- FrLuTe2 in P63/mmc: HISS V/N 39 A^3/atom
- ordered Cd<sub>0.5</sub>Zn<sub>0.5</sub>O in C222: PET-MAD-S 1.6 (machine-learned potential) V/N 14 A^3/atom
- Ba<sub>3</sub>SrCd<sub>2</sub>S<sub>6</sub> in Cm: r2SCAN+D4+SOC V/N 28 A^3/atom
- ordered Ga<sub>0.75</sub>Al<sub>0.25</sub>P in I-42m: PET-OMat-S (machine-learned potential) V/N 21 A^3/atom
- HfTa<sub>3</sub>CN<sub>3</sub> in P3m1: r²SCAN V/N 11 A^3/atom
- CdHg5Te6 in P3m1, +1.6% uniaxial strain along [0001]: r²SCAN V/N 36 A^3/atom
- YBiS<sub>2</sub>Se in P2/m: rev-vdW-DF2 V/N 27 A^3/atom
- CsKP2O4 in C2: DFT-LDA V/N 18 A^3/atom
- Cd2SrBr6 in P-62m: PET-MAD-S 1.6 (machine-learned potential) V/N 28 A^3/atom
- YPdAu4 in R3m: MACE-MPA-0 (machine-learned potential) V/N 19 A^3/atom
- RbCd<sub>4</sub>P<sub>2</sub>As in R-3m, +1% biaxial strain in the (0001) plane: MACE-MPA-0 (machine-learned potential) V/N 27 A^3/atom
- tetragonal Sc8CuRuRh2 in I4/mmm, tetragonal: SOGGA11 V/N 21 A^3/atom
- TaIr in I41/amd: r2SCAN+rVV10 V/N 16 A^3/atom [experimental value: TaIr (Pmma): volume 15.47 Å³/atom (diffraction)]
- L12 zirconium trialuminide, at 6 GPa: vdW-DF3-opt1 V/N 16 A^3/atom [experimental value: ZrAl3 (I4/mmm) at ambient pressure: volume 17.26 Å³/atom (diffraction)]
- tetragonal strontium zirconium oxide in I4/mcm: vdW-DF3-opt1 V/N 14 A^3/atom [experimental value: SrZrO3 (Pnma): volume 13.79 Å³/atom (diffraction)]
- Hf4TeSe3 in I4mm: HSE06+D3(BJ) V/N 20 A^3/atom
- TaTiSi in P-62m: HSE V/N 16 A^3/atom
- Ba<sub>2</sub>LaTaO<sub>6</sub> in R-3, -2.4% biaxial strain in the (10-10) plane: MACE-MPA-0 (machine-learned potential) V/N 16 A^3/atom
- Ca<sub>2</sub>Ga<sub>2</sub>S<sub>5</sub> in P-3m1: HSE06+D3 V/N 23 A^3/atom
- LaTiPt2Ga in I-4m2: optB86b-vdW V/N 20 A^3/atom
- HfNbMo<sub>2</sub>C<sub>4</sub> in Pmm2: rev-vdW-DF2 V/N 11 A^3/atom
- Nb<sub>3</sub>TiC<sub>4</sub> in Cmmm: rev-vdW-DF2 V/N 11 A^3/atom
- CuPt-ordered GaAlAs2 in R3m: GFN1-xTB (tight binding) V/N 23 A^3/atom
- Pt<sub>3</sub>Rh in Pm-3m: PET-OMAD-S (machine-learned potential) V/N 15 A^3/atom